Simulation summary

Crystal	Space group	Case	experiment	Theory	Remark	Result
ordered Ga0.5Al0.5Sb	Pmn21	-	-	r2SCAN+D4	-	bulk modulus 56 GPa
In2Sb2SeTe5	Cm	cell parameters taken from Bi2Sb2SeTe5	-	PBEsol	-	mean distance to the nearest neighbour 2.899 Å; mean distance from the In site to its 6 nearest neighbours 3.046 Å
wurtzite copper(I) chloride	-	-	a = 3.91, c = 6.42 Å (high-temperature form, above 412 C); CuCl (F-43m): density = 4.1 g/cm³	PBE	-	lattice constant a 3.830 Å; lattice constant c 6.340 Å; density 4.081 g/cm³; mean distance to the nearest neighbour 2.341 Å; shortest distance from Cu to another atom 2.341 Å
Na3Bi2PS6	P-3m1	-	-	PBEsol	-	formation energy -0.72 eV per atom
HfMoS4	P2/m	-	-	PBE+D3(BJ)	-	lowest optical phonon at the zone centre (negative if imaginary) 93.61 cm⁻¹
rutile GeO2	P42/mnm	+1% biaxial strain in the (001) plane	unstrained GeO2 (P42/mnm): a = 4.396 Å (298 K, X-ray powder diffraction); unstrained GeO2 (rutile, P42/mnm): density = 6.277 g/cm³	PBEsol	-	lattice constant a 4.479 Å; lattice constant c 2.876 Å; density 6.022 g/cm³; mean distance to the nearest neighbour 1.889 Å; shortest distance from O to its first shell of neighbours 1.889 Å; longest distance from O to its first shell of neighbours 1.943 Å
arsenic trisulfide	-	isolated sheet, in-plane uniaxial ε = +2%, ⊥ shortest lattice translation, other dimensions kept constant	-	HSE06@PBE	-	calculated smallest direct gap 3.117 eV
zinc-blende CdTe	F-43m	+1% biaxial strain in the (110) plane, other dimensions held	unstrained CdTe (F-43m): highest zone-centre phonon = 141 cm⁻¹ (Raman scattering)	PBEsol	without LO-TO splitting	highest zone-center phonon frequency 137 cm⁻¹
SnMoSe4	P-6m2	-3% biaxial (0001) strain at constant perpendicular cell length	-	rev-vdW-DF2	-	density of states within about 0.2 eV of the Fermi level 0.413 states/eV per atom; energy relative to the unstrained cell 19.66 meV/atom; mean in-plane stress, positive in tension -4.498 GPa
ordered Mg0.5Zn0.5O	Cm	+2% [100] uniaxial strain, lateral dimensions fixed	-	rigid-ion Morse (force field)	-	energy relative to the unstrained cell 2.467 meV/atom; uniaxial stress, positive in tension 3.272 GPa
Fe3Sn	Fm-3m	-	Fe3Sn (P63/mmc): ordered moment = 2.27 μB (single crystal, for Fe, 2 K, SQUID saturation magnetisation per Fe)	r2SCAN+rVV10	-	density of states within about 0.2 eV of the Fermi level 0.802 states/eV per atom; mean Fermi velocity 3.585 10⁵ m/s; spin polarisation near the Fermi level -57.65 %; largest spin moment on one atom 2.721 μB
InSc2AlN4	P-4m2	-	-	MACE-MPA-0 (machine-learned potential)	-	volume 13.8 Å³ per atom